Simulation summary

We ran AM05 on a thin (001)-oriented layer of NiH (t ≈ 7 Å, outermost Ni atoms replaced with V) and found that its workfunction is 4.1 eV. We ran PBEsol on TaNbN (11-20) (P3m1) (film 4.6 angstroms in thickness) and found that its workfunction is 3.6 eV. We ran HSE06 on a two-dimensional structure of C (R-3m) (3L) (remark: doubtful) and found that its workfunction is 4.3 eV. As measured, C (graphene monolayer, P63/mmc) has a work function of 4.4 eV (monolayer, UPS). When WSiGe (0001) (P3₂12) (film 8.9 angstroms in thickness) is calculated with r2SCAN, the workfunction is 4.3 eV. We ran PBEsol on TiAl₂ (001) (I4₁/amd) (film 12.1 angstroms in thickness) and found that its workfunction is 4.3 eV. We ran optB86b-vdW on a thin (010)-oriented layer of NaO₂ (~8 Å thick) and found that its workfunction is 4.9 eV. When neutral Te on the Bi site (Te_Bi) (site 1 of 3) in a sheet of Bi₃SbTe₆ (periodic cell with 20 atoms) is calculated with LDA, the workfunction is 4.8 eV. We ran PW91 on C₃Si (11-20) (R3m) (film 7.1 angstroms in thickness) and found that its workfunction is 4.9 eV. We ran PBEsol on a (111) film of NiSi2 (about 12 Å thick, with V for the outermost Si) and found that its workfunction is 4.0 eV. We ran PBEsol on the (110) surface of CdSe (Fm-3m) (9.9 Å film) and found that its workfunction is 4.9 eV. When the (110) surface of galena (PbS) (Fm-3m) (6.4 Å film) is calculated with HSE06, the workfunction is 4.4 eV. Experiment gives PbS (Fm-3m) a work function of 4.8 eV. When C49-TiSi₂ (001) (film 8.9 angstroms in thickness) is calculated with rSCAN, the workfunction is 4.6 eV. In experiments on TiSi2 (Fddd), the work function is 3.95 eV. We ran PBE+D3(BJ) on SiC (10-10) (P6₃/mmc) (film 5.0 angstroms in thickness) and found that its workfunction is 5.8 eV. When SiC (hexagonal (listed as wurtzite), P63mc) is measured, the work function is 4.4 eV. When ordered Zr₀.₅Ti₀.₅GeSi (110) (F222) (film 4.4 angstroms in thickness) is calculated with PBE, the workfunction is 4.3 eV. When an In-for-Sn substitution (In_Sn) in a sheet of TiSn₂Se₆ (substitution level 1/6) is calculated with PBEsol, the workfunction is 5.9 eV. When TiNiSi₂ (100) (Pmmn) (film 7.7 angstroms in thickness) is calculated with PBEsol, the workfunction is 4.6 eV. We ran PBE on a two-dimensional structure of CaNiPI (R3m) (2L) (remark: doubtful) and found that its workfunction is 5.3 eV. We ran PBE on the (100) surface of CoNiSi4 (P4/nmm) (3.8 Å film) and found that its workfunction is 4.5 eV. We ran PBEsol on V₂CP MAX phase (11-20) (film 7.6 angstroms in thickness) and found that its workfunction is 4.5 eV. When a sheet of VSnS4 is calculated with PBE, the workfunction is 5.9 eV. When a two-dimensional structure of 1T-TiTe₂ (P-3m1) (3L) is calculated with LDA, the workfunction is 5.0 eV. Measurements on TiTe2 (1T-CdI2 type, P-3m1) find a work function of 5.5 eV ((001) face, very-low-energy electron diffraction). When PtNiSi₂ (010) (Pmn2₁) (film 16.2 angstroms in thickness) is calculated with PBEsol, the workfunction is 4.9 eV. When ordered PbS₀.₅Se₀.₅ (11-20) (R-3m) (film 6.4 angstroms in thickness) is calculated with PBE, the workfunction is 4.4 eV. When a (10-10) slab of nickeline (NiAs) (film 9.4 angstroms in thickness) is calculated with r2SCAN, the workfunction is 5.0 eV. When TiSi (010) (Cmmm) (film 12.5 angstroms in thickness) is calculated with r2SCAN, the workfunction is 3.6 eV. We ran r2SCAN on AlCu (001) (C2/m) (film 4.3 angstroms in thickness) and found that its workfunction is 4.6 eV. We ran PBE on PbBi (110) (P4/mmm) (film 4.9 angstroms in thickness) and found that its workfunction is 3.4 eV. We ran AM05 on CoNiSi₂ (001) (P2₁) (film 13.3 angstroms in thickness) and found that its workfunction is 4.6 eV. When the (100) surface of NiCuAl2 (Imm2) (8.2 Å film) is calculated with LDA, the workfunction is 4.4 eV. When a (11-20) film of Hf (about 10 Å thick, with Zr for the outermost Hf) is calculated with PBE, the workfunction is 3.1 eV. When HfTa₂O₆ (100) (I4/mmm) (film 5.3 angstroms in thickness) is calculated with PBEsol, the workfunction is 3.0 eV. We ran r2SCAN on a vanadium-for-Ta substitution in a sheet of TaWSe₄ (substitution level 1/6) and found that its workfunction is 5.5 eV.